crystal	space group	system	lab value	theory	result
BrIMn2O	I4mm	-	-	DFT (r2SCAN)	energy of the lowest non-ferromagnetic order relative to the ferromagnetic state -157 meV per magnetic atom
Ba2LaNaO8Si2	P-3m1	-	-	hybrid DFT (HSE06)	volume per atom 14.1 Å^3/atom
Cu2F6K	Ima2	-	-	r2SCAN+rVV10	absolute spin polarisation at the Fermi level 0.0 %; energy of the lowest non-ferromagnetic order relative to the ferromagnetic state -49 meV per magnetic atom
CdTe	P4/nmm	-	CdTe (F-43m): density 5.85 g/cm³ (300 K), cohesive energy 96 kcal/mol, or 2.08 eV per atom (four-coordinate structure)	DFT (PBE)	volumetric mass density 5.56 g cm⁻³; cohesive energy per atom 1.92 eV atom⁻¹
BaCaP2Sr	P21/m	-	-	r2SCANh	formation energy -1.33 eV atom⁻¹
BaTe	F-43m	-	-	DFT (r2SCAN)	magnetic moment per atom 0.00 μB per atom
CaLiPtSb	F-43m	-	-	DFT (PBE)	volumetric mass density 7.75 g cm⁻³; E_hull (compound itself excluded from the hull) 118 meV/atom; cohesive energy per atom 3.70 eV atom⁻¹; DOS at EF 0.04 per eV per atom
Co2Fe2MnO8Sn	C2/m	-	-	r2SCAN+U	maximum magnetic moment on an individual atom 4.21 μB; saturation magnetisation μ_0M_s 0.65 T; energy of the lowest non-ferromagnetic order relative to the ferromagnetic state -69 meV per magnetic atom
RbBi2F7	P-3m1	-	-	DFT (r2SCAN)	ε∞ (r2SCAN) 2.99
CaGeRh	P4/nmm	-	-	DFT (r2SCAN)	computed band gap 0.00 eV
La2AgO4	Cmce	-	-	DFT (r2SCAN)	reaction energy for O2 evolution 1.51 eV per molecule; relative mass loss Δm/m0 for the first O2 release step 3.6 %
PbMgO3	R3c	-	-	hybrid DFT (HSE06)	magnetic moment per atom 0.00 μB per atom
S3SrTa	Pma2	-	-	r2SCAN+rVV10	volume per atom 22.5 Å^3/atom
K4NbSb3O12	R-3m	-	-	DFT (r2SCAN)	formation energy -2.01 eV atom⁻¹
F8PbZr	I-4m2	-	-	r2SCAN+rVV10	volume per atom 12.4 Å^3/atom
AuCu4Sc	P63mc	-	-	DFT (r2SCAN)	volumetric mass density 10.00 g cm⁻³; E_hull (compound itself excluded from the hull) -23 meV/atom; cohesive energy per atom 4.16 eV atom⁻¹; DOS at EF 0.46 per eV per atom
Cs3CoFeO5	Pm	transition: Curie	-	r2SCAN linear response, mean field	mean-field Curie temperature from linear-response theory 1509 K
MgSnTe4Tl2	I-42m	-	-	hybrid DFT (HSE06)	computed band gap 1.12 eV
FeVO4	Imma	-	FeVO4 (Cmcm): volume 11.86 Å³/atom (diffraction)	r2SCAN+U	volume per atom 10.5 Å^3/atom
PbFCl-type EuFI	-	-	-	r2SCAN+rVV10	volume per atom 25.8 Å^3/atom
BiBr3	Cmcm	-	BiBr3 (C2/m): volume 36.37 Å³/atom (diffraction)	r2SCAN+D4	volume per atom 30.1 Å^3/atom
MnSeO3·H2O	Ama2	-	-	r2SCAN+U	magnetic moment per atom 0.00 μB per atom
vaterite CCaO3 (Ama2 model)	-	-	-	hybrid DFT (HSE06)	computed band gap 6.66 eV
NNbS	Pmmn	-	-	r2SCAN+rVV10	formation energy -1.05 eV atom⁻¹